DFT results

Compound; Space group; Case; measured; Theory; Remark; Result
Al2SeS; -; sheet, +1.5% biaxial strain in its plane; -; DFT-PBEsol; -; "strain energy 3.484 meV per atom; mean in-plane 2D stress (positive = tensile) 1.431 N/m"
WS3; P-421m; -; -; optB88-vdW; -; E − E(P4/nmm) -150.6 meV per atom
Cr3Si; Fm-3m; -; Cr3Si (Pm-3n): volume = 11.81 Å³/atom (diffraction); DFT-PBE; doubtful; volume 11.8 Å^3/atom
cubic Ba2IrO6Sr; Fm-3m; -; -; DFT-PBEsol; "not the ground state; doubtful"; total magnetic moment per atom 0.00 μB/atom
monoclinic In3N6Sc2Y; C2/m; +1.5% equibiaxial strain in (010), other strain components zero; -; DFT-PBEsol; doubtful; m_h* (harmonic average over directions) 0.558 m_e
CsPbClI2; Pmmm; -; -; DFT (r2SCAN); -; theoretical direct band gap 2.822 eV
tetragonal Co3Fe2; I4/mmm; -; -; DFT (r2SCAN); -; theoretical energy band gap 0.00 eV
tetragonal cadmium tin arsenide; P-4m2; -; -; DFT (LDA); -; compression modulus 58 GPa
monoclinic CoNiRu2; P2/m; -; -; WC; -; "DOS within ~0.2 eV of E_F 1.653 states/eV per atom; Fermi velocity averaged over the Fermi surface 2.300 10⁵ m/s; spin polarisation of the electronic states near the Fermi level -18.22 %; largest local magnetic moment (spin contribution) 1.691 μ_B"
monoclinic In2N7Sc5; C2/m; -; -; SevenNet-l3i5 (machine-learned potential); -; formation enthalpy -1.30 eV per atom
zinc-blende zirconium monocarbide; -; -; ZrC (Fm-3m): bulk modulus = 209 GPa (ultrasonic); RPBE; -; compression modulus 149 GPa
triclinic O8Ti3Zr; P1; -; -; DFT-PBE; -; formation enthalpy -3.11 eV per atom
rhombohedral Ba2ClP; R-3m; +4.5% uniaxial strain parallel to [1-100]; -; DFT-PBE; -; frequency of the lowest Γ-point optical mode (negative values denote imaginary frequencies) 61.93 cm^-1
trigonal MgTe2Zn; P3m1; -; -; DFT-PBE; -; "density 4.478 g/cc; average nearest-neighbor distance 2.728 Å; unit cell dimension a 4.470 Å; length of lattice vector c 22.17 Å; mean bond length between the Te site and its 4 nearest neighbours 2.750 Å"
hexagonal Bi2Cl2SbTa; P-6m2; -; -; PBE+D3(BJ); -; formation enthalpy -0.17 eV per atom
tetragonal Br2LuO2Sc; P4mm; (001) biaxial strain, ε = -1.2%; -; SevenNet-l3i5+D3(BJ) (machine-learned potential); -; "strain energy 3.187 meV per atom; avg. in-plane stress (+ = tension) -2.312 GPa"
trigonal yttrium trifluoride; P-3m1; under 12 GPa pressure; YF3 (Pnma) at ambient pressure: highest zone-centre phonon = 514 cm⁻¹ (295 K, polarized Raman); DFT-PBEsol; without LO-TO splitting; highest-frequency Γ mode without LO–TO splitting 523 cm^-1
rhombohedral Ga7NSb6; R3m; -; -; DFT-PBE; -; volume 27.5 Å^3/atom
trigonal Cd4S7SeZn4; P3m1; -; -; optB88-vdW; -; m_h* (harmonic average over directions) 0.401 m_e
wurtzite aluminum arsenide; P63mc; (0001) biaxial strain, ε = +1.5%; -; DFT-PBE; -; "strain energy 4.951 meV per atom; avg. in-plane stress (+ = tension) 2.207 GPa"
trigonal CoMo2Ni; P3m1; -; -; DFT (r2SCAN); -; "density 9.568 g/cc; average nearest-neighbor distance 2.541 Å; unit cell dimension a 2.685 Å; length of lattice vector c 8.605 Å; mean bond length between the Ni site and its 12 nearest neighbours 2.614 Å"
orthorhombic GePt2Si; Pmc21; -; -; DFT (r2SCAN); -; DOS within ~0.2 eV of E_F 0.230 states/eV per atom
monoclinic Nb2PdSi4Zr; Pm; -; -; PET-OMAD-S (machine-learned potential); without LO-TO splitting; highest-frequency Γ mode without LO–TO splitting 427 cm^-1
orthorhombic GeHfSiV; Pmm2; -; -; PET-MAD-S 1.6 (machine-learned potential); doubtful: it relaxed to a cell whose proportions differ from the given one's by over 8%; volume 16.3 Å^3/atom